Li6ZnO4 (P42/nmc, No. 137), gallium substituting for zinc (Ga(Zn)), 1 in 4
functional: revPBE+D3(BJ)
remark: doubtful: it includes the strain energy of another functional's geometry
energy of substitution: 1.3 eV

In3Al2As4Sb (Cm), (010) surface, 4.3 Å film
functional: HSE06+D3(BJ)
IP: 5.6 eV

PbMg2S3O12 (P63/m)
functional: DFT-PBE
mh* (harmonic average over directions): 2.876 m₀

GeSiO4 (P21/c, No. 14), neutral silicon monovacancy (V(Si)), 36-atom cell
functional: revTPSS
remark: doubtful: the moment doesn't fit the electron count, so bands are partly filled on this k-mesh
net spin magnetic moment per cell: 3.789 Bohr magnetons
highest spin moment of any atom: 0.428 Bohr magnetons

LaOBiTe2 (P4/nmm)
functional: DFT (r2SCAN)
E_f: -1.7 eV atom⁻¹

MnP-type NiSi, neutral nickel monovacancy (V(Ni)), 32-atom cell
functional: DFT (r2SCAN)
N(E) within ~0.4 eV of EF: 0.280 states/eV per atom

Li2O (R-3m, No. 166), nitrogen substituting for oxygen (N(O)), under +2% of biaxial strain in the (111) plane, 12.5% N
functional: rSCAN
net spin magnetic moment per cell: 1 Bohr magnetons
highest spin moment of any atom: 0.641 Bohr magnetons

HfZr2TiO8 (Amm2)
functional: DFT-PBE
calculated electronic band gap: 2.8 eV

GeC (Imm2), neutral Ge vacancy (site 2 of 3), 30-atom cell
functional: DFT-PBE
N(E) within ~0.4 eV of EF: 0.267 states/eV per atom

InAlAsSb (P3m1, No. 156), neutral antimony-on-arsenic antisite defect (Sb(As)) (next to 4 In), 36-atom cell
functional: DFT (r2SCAN)
calculated HOMO-LUMO gap: 0.000 eV

Ge2SSe (Pmc21, No. 26), freestanding sheet, 3 layers
functional: DFT-PBEsol
remark: doubtful
IP: 4.5 eV
measured: Ge2SSe (alloy, Pnma): ionisation energy 5.6 eV (XPS)

Pb5SSe2Te2 (R3m, No. 160), (11-20) facet, 8.8 Å film
functional: RPBE
electron affinity χ: 3.5 eV

HfZrTi2N4 (I-4m2, No. 119)
functional: WC
N(E) within ~0.4 eV of EF: 0.410 states/eV per atom

RuB2 (Pmmn), (100) surface, 4.3 Å film
functional: DFT (LDA)
vacuum work function: 5.2 eV

Ru3NiPt2Al6 (Cmmm, No. 65)
functional: DFT-PBEsol
calculated electronic band gap: 0.0 eV

Au2InGa2 (P63/mmc, No. 194), cadmium substituting for gallium (Cd(Ga)), 25% Cd
functional: PBEsol+D3(BJ)+SOC
N(E) within ~0.4 eV of EF: 0.346 states/eV per atom